Computed values

B1 CaSe, +1.5% strain along the [110] axis, no transverse cell relaxation | PBE | computed bandgap energy 2.09 eV [experimental value: unstrained CaSe (Fm-3m): band gap = 3.85 eV]
TiAs (P63/mmc), started as P63/mmc | PBE | computed bandgap energy 0.00 eV
V₂InO₄ (Fd-3m, cubic) | PBEsol (remark: not the ground state) | computed bandgap energy 0.00 eV
NaAgClI (R3m), at 2 GPa | r²SCANh | computed bandgap energy 3.14 eV
BiCl (C2/m, monoclinic) | r²SCAN0 | computed bandgap energy 1.80 eV
alpha-NaOH (Cmcm, orthorhombic), biaxially strained by +4.5% in the (001) plane | GW (G0W0 from PBE) | computed bandgap energy 5.55 eV
GeS, sheet, +3% biaxial strain in its plane | HSE06@PBE | computed bandgap energy 2.65 eV
IrPdGeSi (Pmn2₁, orthorhombic) | r2SCAN | computed bandgap energy 0.00 eV
TaNbO5 (I4mm) | PBE | computed bandgap energy 1.32 eV
NiRu (R-3m, rhombohedral) | LAK | computed bandgap energy 0.00 eV
VO (I4/mmm, tetragonal) | PBE | computed bandgap energy 0.00 eV
Y₂Pt₈GaAl (Cmmm, orthorhombic) | PBEsol | computed bandgap energy 0.00 eV
Ge2Si (Imm2) | HSE06 | computed bandgap energy 1.10 eV
SiGeO₄ (P2₁, monoclinic), biaxially strained by -3% in the (001) plane | PW91 | computed bandgap energy 4.25 eV
GeSi₃ (P-6m2, hexagonal), biaxially strained by +1.5% in the (11-20) plane | TASK | computed bandgap energy 0.73 eV
SrBaZr2O6 (P4/mmm), +1.5% uniaxial strain along [100] | WC | computed bandgap energy 3.12 eV
Li2TaNbO6 (Fm-3m), at 2.5 GPa | WC | computed bandgap energy 2.00 eV
Ti₃Se₂O₄ (C2, monoclinic) | PBE | computed bandgap energy 1.39 eV
cubic double perovskite Ba₂ScTaO₆ | r2SCAN | computed bandgap energy 3.62 eV [experimental value: band gap = 4.66 eV (powder, diffuse reflectance)]
Hf2P (P-62m), +3% biaxial strain in the (0001) plane, other dimensions held | LDA | computed bandgap energy 0.00 eV
Li2NbAsO6 (R3) | mBJ | computed bandgap energy 4.18 eV
Mn₃NiCu₂Al₆ (P2/m, monoclinic) | PBE | computed bandgap energy 0.00 eV
Na2CaOF2 (P4/mmm), +1% biaxial strain in the (001) plane, other dimensions held | HSE06@PBE | computed bandgap energy 3.76 eV
anatase TiO₂ (I4₁/amd, tetragonal), biaxially strained by +1.5% in the (100) plane | LDA+U | computed bandgap energy 2.64 eV [experimental value: unstrained TiO2 (anatase, I41/amd): band gap = 3.2 eV]